Computed values

| crystal | space group | method | remark | volume [Å³/atom] | experiment |
|---|---|---|---|---|---|
| Co2 In1 Nb2 | P4/mbm, No. 127 | PBEsol | - | 15 | - |
| 1T''-VTe2 | - | rev-vdW-DF2 | - | 24 | - |
| Co1 Fe1 Nb10 | I4/mmm, No. 139 | PBEsol | - | 16 | - |
| LaMn3Ge2 | P63/mmc | r2SCAN | doubtful | 19 | - |
| TaMo2WSe8 | Pmm2 | GFN1-xTB (tight binding) | - | 19 | - |
| Y2Au3Ge | Pmm2 | PET-OMat-S (machine-learned potential) | - | 21 | - |
| Ba4 Br1 I1 N2 | C2/m, No. 12 | HSE06 | - | 30 | - |
| MnFe2Co8Ni | Cmm2 | PBEsol | doubtful | 10 | - |
| In2 Mn1 S6 Ti2 | C2/m, No. 12 | PBEsol | - | 20 | - |
| LaYFe2CGe2 | Cm | vdW-DF3-opt2 | - | 17 | - |
| SnGe5Si5C | Cm | PET-OMat-S (machine-learned potential) | - | 21 | - |
| Pt4B | R-3m | PBEsol | - | 14 | - |
| Ba1 In2 Ir4 Sn4 | I-42m, No. 121 | r²SCAN+D3(BJ) | - | 22 | - |
| O2 Sr1 Tl2 | R-3m, No. 166 | r²SCAN+D4 | - | 21 | - |
| Br6 Mg1 Mn1 | P-1, No. 2 | PBEsol | doubtful: it relaxed to a cell whose proportions differ from the given one's by over 8% | 25 | - |
| K1 Li1 Te1 | P4/nmm, No. 129 | HSE06 | - | 30 | volume 30.12 Å³/atom (diffraction) |